ZrIBr (R-3); r2SCAN+rVV10; maximum atomic magnetic moment μ_max 0.24 μB; magnetisation μ0M 0.00 T; lowest energy among non-FM spin configurations, referenced to FM -7 meV per magnetic atom
TaWFeB2 (Cmmm); DFT (r2SCAN); magnetisation μ_0M computed with the r²SCAN functional 0.00 T
Pt4B3 (C2/m); DFT (r2SCAN); formation enthalpy -0.12 eV per atom
C3O3N3Cl3 (C2); hybrid DFT (HSE06); theoretical bandgap energy 4.90 eV
zinc germanium dinitride (P-4m2); the RPA on the volume (on PBEsol's orbitals); volume in the random-phase approximation 11.40 Å^3/atom [expt.: ZnGeN2 (Pna21): volume = 11.40 Å³/atom (diffraction)]
Bi2Se3 (P63cm); r2SCAN+rVV10; net magnetic moment μ 0.00 μ_B/atom
Rb2PtAs2 (Cmmm); a learned potential, which relaxed it where DFT didn't; volume after relaxation with a machine-learning potential only 29.21 Å^3/atom; formation energy (MLIP relaxation, no DFT) -0.436 eV per atom; energy above hull after MLIP-only relaxation 86 meV/atom
Li4UO5 (I4/m); DFT (PBEsol); theoretical density 5.83 g cm⁻³
LiGeBO4 (I2_12_12_1); DFT (r2SCAN); net magnetic moment μ 0.00 μ_B/atom
BaSi3P2S4 (C2/c); r2SCAN+rVV10; theoretical bandgap energy 2.43 eV
lithium aluminium oxide (P6_3mc); hybrid DFT (HSE06); theoretical lowest direct bandgap 8.32 eV
orthorhombic Ti3Sn, no spin; DFT (PBE); modulus of rigidity (G) 52 GPa; Young's modulus 135 GPa
Ag2SbAsS4 (P1); r2SCAN+rVV10; net magnetic moment μ 0.00 μ_B/atom
Tl2Zr(BO3)2 (P-3); r2SCAN+rVV10; net magnetic moment μ 0.00 μ_B/atom
NbRu3B (Pm-3m); DFT (PBE); formation enthalpy -0.27 eV per atom
BaAu2S2 (I4_1/amd); DFT (PBE); average volume per atom 27.8 Å^3/atom [expt.: volume = 26.10 Å³/atom (293 K, diffraction)]
sodium manganese(III) oxide (Pnma); r2SCAN+U+rVV10; theoretical density 4.21 g cm⁻³; E_compound − E_competing phases 52 meV/atom [expt.: NaMnO2 (β, Pmmn): density = 4.2 g/cm³]
MgHfF6 (Fm-3m); PBE0; net magnetic moment μ 0.00 μ_B/atom
MnTcI2Br4 (C2); r2SCAN+U; average volume per atom 33.9 Å^3/atom
Mn5As2Se2 (Cccm); DFT (r2SCAN); maximum atomic magnetic moment μ_max 4.06 μB; magnetisation μ0M 0.00 T; lowest energy among non-FM spin configurations, referenced to FM -426 meV per magnetic atom
GeB4O7 (P1); diffusion Monte Carlo on cohesion (with LDA's fixed nodes); DMC atomization energy per atom 6.29 eV per atom
Sr2ScNbO6 (P2_1/c), temperature: 1600; PET-MAD, by heating in classical dynamics; Ts (first symmetry-changing transition of the MD-averaged structure, universal ML potential) 350 K
MnSbS2Br (C2/m); DFT (PBE); formation enthalpy -0.50 eV per atom
Ni3Sb4O6F6 (I-43m); r2SCAN+U; theoretical density 5.45 g cm⁻³; E_compound − E_competing phases -22 meV/atom [expt.: density = 5.501 g/cm³ (cubic, X-ray density)]